Benchmark for Mn3SnC (Pm-3m)

### Band gap
| source | value | notes |
|---|---|---|
| LAK | 0.00 eV | calculated |
| DFT (r2SCAN) | 0.00 eV | calculated |
| RPBE | 0.00 eV | calculated |
| DFT-PBEsol | 0.00 eV | calculated |
| vdW-DF2 | 0.00 eV | calculated |
| DFT (LDA) | 0.00 eV | calculated |
| DFT-PBE | 0.00 eV | calculated |
| optB86b-vdW | 0.00 eV | calculated |
| WC | 0.00 eV | calculated |
| PW91 | 0.00 eV | calculated |
| measured | 0 eV | a metal, no gap |

### Lattice constant a
| source | value | notes |
|---|---|---|
| DFT-PBE | 3.889 Å | calculated |
| DFT (r2SCAN) | 4.146 Å | calculated |
| DFT-PBEsol | 3.842 Å | calculated |
| measured | 3.996 Å | cubic antiperovskite, 300 K, neutron powder diffraction |
| measured | 3.981 Å | 295 K, X-ray powder diffraction |
| measured | 3.994 Å | cubic antiperovskite, 300 K, powder XRD |
| measured | 3.989 Å | cubic antiperovskite, powder, 300 K, x-ray diffraction |

### Net moment
| source | value | notes |
|---|---|---|
| PW91 | 0.636 μB/atom | calculated |
| DFT-PBEsol | 0.603 μB/atom | calculated |
| DFT (r2SCAN) | 0 μB/atom | calculated |
| DFT (LDA) | 0.632 μB/atom | calculated |
| WC | 0.594 μB/atom | calculated |
| vdW-DF2 | 0.613 μB/atom | calculated |
| optB86b-vdW | 0.61 μB/atom | calculated |
| DFT-PBE | 0.63 μB/atom | calculated |
| RPBE | 0.598 μB/atom | calculated |
| LAK | 1.76 μB/atom | calculated |
| measured | 0.234 μB | saturation moment per atom, cubic antiperovskite, powder, 5 K, SQUID magnetization |